We ran r2SCAN+SOC on Li3SbS4 (P-43m, No. 215) (ε_biax = +1% in the (001) plane) and found that its elastic strain energy is 0.536 meV/atom and its mean in-plane stress (negative in compression) is 0.391 GPa.

When Al8PtPd3 (Pm-3m, No. 221) is calculated with PET-OMAD-S (machine-learned potential), the isotropic aggregate VS is 2.753 km/s and the elastic Debye temperature θD is 357.6 K.

When ZrTe2 (R-3m, No. 166) (ε_biax = +0.5% in the (0001) plane) is calculated with HSE06+D3(BJ), the density of states within about 0.2 eV of the Fermi energy is 0.194 states/eV per atom, the Fermi-surface average of vF is 5.704 10⁵ m/s, the elastic strain energy is 0.288 meV/atom and the mean in-plane stress (negative in compression) is 0.446 GPa.

We ran PET-OMat-S (machine-learned potential) on HgZnSe2 (Pmc21) and found that its arithmetic mean of the Voigt and Reuss shear moduli is 18.85 GPa, its VRH-averaged elastic modulus E is 49.98 GPa, its νH is 0.326, its longitudinal wave velocity of the polycrystalline aggregate is 3.345 km/s, its isotropic aggregate VS is 1.700 km/s and its elastic Debye temperature θD is 189.1 K.

We ran HISS on TiAg2BaF8 (P2/m, No. 10) (at a pressure of 4 GPa) and found that its computed Eg is 4.2 eV.

When AlZrC (P4/nmm, No. 129) is calculated with DFT-r2SCAN, the V/N is 14 Å³/atom.

We ran optPBE-vdW on AlCuMo (Fmmm, No. 69) and found that its V/N is 15 Å³/atom.

When Sc2LaCs3S6 (Cm, No. 8) is calculated with vdW-DF3-opt1 (remark: doubtful), the hole effective mass mh* harmonically averaged over directions is 0.714 m₀.

We ran DFT-HSE06 on VScO4 (P2/c, No. 13) (-2.4% strain along [010], no Poisson relaxation) and found that its computed Eg is 3.4 eV. As measured, unstrained VScO4 (I41/amd) has an optical gap of 3.49 eV (77 K, lowest band of the luminescence excitation spectrum).

We ran DFT-r2SCAN on Ba2TiMnO6 (Fm-3m) (remark: not the ground state) and found that its net spin moment is 0.3 μB/atom.

We ran DFT-HSE06 on Pt9NiMn2 (P-3m1, No. 164) and found that its net spin moment is 1.0 μB/atom.

When MgAg2SiS4 (Pmn21) is calculated with HLE16, the electron effective mass m* is 0.40 m₀.

We ran PET-OMat-S (machine-learned potential) on ZrHf3Ge4Sb4 (I4mm, No. 107) (at a pressure of 4 GPa) (remark: without LO-TO splitting) and found that its highest optical phonon frequency at Γ is 227 1/cm.

We ran DFT-r2SCAN on CaFeOTe (P21/m) and found that its net spin moment is 0.0 μB/atom.

When Ni3Sb (Pm-3m) is calculated with DFT-PBEsol, the formation energy is -0.2 eV/atom. In the lab, Ni3Sb (δ, Pmmn) shows a formation enthalpy of -75.3 kJ/mol.

When MgCd5S6 (Cm) (-2.4% biaxial strain in the (010) plane) is calculated with DFT-r2SCAN (remark: without LO-TO splitting), the highest optical phonon frequency at Γ is 350 1/cm.

When MoHfGe (Pnma, No. 62) (ε_biax = +3% in the (100) plane) is calculated with DFT-HSE06, the computed Eg is 0.0 eV.

We ran MACE-MPA-0 (machine-learned potential) on Ba4N2HCl (R-3m) and found that its lowest Γ-point phonon frequency excluding acoustic modes (imaginary reported as negative) is 28.32 1/cm.

When α-nitrogen (N) (at a pressure of 1.5 GPa) is calculated with rVV10 (remark: without LO-TO splitting), the highest optical phonon frequency at Γ is 2373 1/cm. Experimentally, N2 (Pa-3) at ambient pressure has a highest zone-centre phonon of 2328 cm⁻¹ (Raman).

We ran SevenNet-l3i5+D3(BJ) (machine-learned potential) on ZnBeTeS (Pm, No. 6) and found that its V/N is 21 Å³/atom.

When In4S2Te3Se (P1) is calculated with DFT-r2SCAN, the V/N is 33 Å³/atom.

When TaMoAuPt (Pmmm) is calculated with DFT-HSE06, the isotropic aggregate VS is 2.457 km/s and the elastic Debye temperature θD is 325.2 K.

We ran DFT-PBEsol on Ag2SrGeP (I4mm, No. 107) and found that its bulk modulus K is 75 GPa.

We ran HSE06+D3(BJ) on CuC2NH2Br (P-1) (+1.2% biaxial strain in the (010) plane) (remark: without LO-TO splitting) and found that its highest optical phonon frequency at Γ is 3224 1/cm.

When PdCu2Cr (P4/mmm, No. 123) (lattice parameters set to CrPt2Pd values) is calculated with HSE12, the computed Eg is 0.0 eV.

When Sn7STe6 (R-3m, No. 166) is calculated with DFT-PBEsol, the bulk modulus K is 48 GPa.

We ran DFT-PBEsol on Rb2VCl3F (Immm) (remark: not the ground state) and found that its bulk modulus K is 30 GPa.

When CrBa2O4 (I4/mmm, No. 139) is calculated with DFT (LDA), the density of states within about 0.2 eV of the Fermi energy is 0.453 states/eV per atom, the spin polarization near EF is 91.98 % and the largest single-site spin moment (m_max) is 1.706 μB.

When GaAlZnSe2STe (P1, No. 1) is calculated with PBEsol+U, the hole effective mass mh* harmonically averaged over directions is 0.313 m₀.

When Y4Te3Se5 (Fmm2, No. 42) is calculated with r2SCAN+SOC, the formation energy is -1.6 eV/atom.

We ran DFT-PBEsol on RhMnTe (F-43m, No. 216) and found that its formation energy is -0.2 eV/atom.

We ran DFT-PBEsol on ZrSiO4 (I41/a) (on the lattice of ZrGeO4) and found that its computed Eg is 4.0 eV. Experimentally, unstrained ZrSiO4 (phase not stated) has a band gap of 6.5 eV (approximate).